| Crystal | Symmetry | Case | Functional | Remark | Theoretical E_g^dir [eV] | experimental value |
|---|---|---|---|---|---|---|
| InAl2Sb3 | I-4m2 | - | LAK | - | 1.531 | - |
| Hg4SSeTe2 | P3m1 | - | B3LYP | doubtful: the k-mesh, or the interpolation on it, may be too coarse | 0.430 | - |
| SSeI4 | Cmmm | at 1 GPa | DFT-PBEsol | - | 0.650 | - |
| ordered Cd0.5Hg0.5S0.5Se0.5 | Pmm2 | +2.4% (001) biaxial strain | DFT-HSE06 | - | 0.792 | - |
| BAlNAs | Pmc21 | - | HSE06@PBE | - | 1.040 | - |
| HT-LiCoO2 | - | +1.5% [0001] uniaxial strain | r²SCANh | - | 3.242 | - |
| Na3NbO8 | I-42m | - | HSE06@PBE | - | 5.074 | - |
| TiGeO4 | F-43m | pressure: 4.5 GPa | DFT-r2SCAN | - | 5.297 | - |
| low-temperature Na2Ti3Cl8 | - | - | HSEsol | - | 1.582 | - |
| rutile GeO2 | P42/mnm | - | revPBE+D3 | - | 0.787 | band gap 4.68 eV (rutile) |
| In2Ga3YN6 | P3m1 | - | DFT-PBEsol | - | 0.559 | - |
| Al2AsSb | P-4m2 | -1% biaxial strain in the (001) plane | DFT-HSE06 | - | 1.397 | - |
| ordered Al2Ge0.5Si0.5S5 | Pmn21 | +1.6% (001) biaxial strain | HSE06@PBE | - | 2.996 | - |
| MgCd2STe2 | Imm2 | +3% equibiaxial strain in (100), other strain components zero | DFT (LDA) | - | 0.739 | - |
| 8H-ZnS | P63mc | -1% (0001) biaxial strain | DFT-PBEsol | - | 2.120 | unstrained ZnS (8H, P63mc): band gap 3.83 eV |
| beta-Si3N4 | - | +2.25% [0001] uniaxial strain | WC | - | 3.859 | unstrained Si3N4 (cubic spinel, Fd-3m): band gap 4.8 eV (powder, soft X-ray absorption and emission spectroscopy) |
| ordered PbZr0.5Ti0.5O3 | Pmm2 | -2.4% (010) biaxial strain | DFT-PBE | - | 2.436 | - |
| GaAl2BN4 | Pmm2 | - | GW (G0W0@PBE) | - | 4.334 | - |
| ordered In0.5Ga0.5N | P3m1 | uniaxially strained by +1% along [0001], zero transverse strain | HSE06@PBE | - | 1.195 | In0.5Ga0.5N (alloy, wurtzite, P63mc): band gap 1.75 eV (film, 295 K, optical absorption) |
| ordered GaSe0.75S0.25 | P3m1 | +2% (0001) biaxial strain | GW (G0W0@PBE) | - | 1.162 | - |
| Ba2LaTaO6 | R-3 | +1.5% biaxial strain in the (0001) plane | HSE06@PBE | - | 5.386 | - |
| LaPtBi | F-43m | on the lattice of DyPtBi | DFT-HSE06 | - | 0.526 | - |
| cubic CsPbCl3 | Pm-3m | -1.6% biaxial strain in the (001) plane | DFT (LDA) | - | 1.735 | - |
| zinc blende BP | F-43m | - | DFT-r2SCAN | - | 3.656 | BP (F-43m): smallest direct gap 4.25 eV (film, photo- and electroreflectance) |
| ordered Sn0.5Ge0.1Si0.4 | Imm2 | -2% (001) biaxial strain | DFT (LDA) | - | 0.526 | - |
| La2ScAlO6 | P4/mmm | pressure: 4 GPa | DFT-PBE | - | 3.045 | - |
| AlIn3O6 | R3 | -2% biaxial strain in the (10-10) plane | HSE06@PBE | - | 3.266 | - |
| TaVO5 | Pnma | - | DFT-r2SCAN | - | 2.526 | - |
| CdZn3S2Te2 | P-4m2 | -0.8% biaxial strain in the (001) plane | HSE06@PBE | - | 1.551 | - |
| TlBiS2 | R-3m | - | WC | - | 0.379 | band gap 0.4 eV |
| ordered Al0.5Sc0.25In0.25N | P2/m | - | GW (G0W0@PBE) | - | 3.126 | - |
| Sr2ZrGeO6 | Fm-3m | same cell size and shape as Sr2ZrSnO6 | DFT-r2SCAN | - | 4.014 | - |